{"formula": "Ca5ZnO6", "sg": "P-3m1", "xc": "rigid-ion Morse (force field)", "average volume per atom [Å³ per atom]": 12.8}
{"formula": "NbSiC2", "sg": "P3m1, trigonal", "xc": "PET-OMat-S (machine-learned potential)", "average volume per atom [Å³ per atom]": 12.5}
{"formula": "InLiO", "sg": "C2/m", "xc": "PBEsol", "average volume per atom [Å³ per atom]": 16.2}
{"formula": "TiTaVSi6", "sg": "P2, monoclinic", "xc": "PET-MAD-S 1.6 (machine-learned potential)", "average volume per atom [Å³ per atom]": 13.5}
{"formula": "AlB2-type TaB2", "case": "at 6 GPa", "xc": "MACE-MPA-0 (machine-learned potential)", "average volume per atom [Å³ per atom]": 9.0, "experimental value": "TaB2 (P6/mmm) at ambient pressure: volume 8.98 Å³/atom (diffraction)"}
{"formula": "MoSSe", "sg": "P3m1, trigonal", "xc": "PBE+D3(BJ)", "average volume per atom [Å³ per atom]": 18.4}
{"formula": "cubic PbTiO3", "sg": "Pm-3m", "case": "started as Pmmm", "xc": "PBE", "average volume per atom [Å³ per atom]": 12.5, "experimental value": "PbTiO3 (P4mm): volume 12.63 Å³/atom (diffraction)"}
{"formula": "HgZnPI", "sg": "Pmm2, orthorhombic", "case": "+2% biaxial strain parallel to (001)", "xc": "PET-OMAD-S (machine-learned potential)", "average volume per atom [Å³ per atom]": 28.4}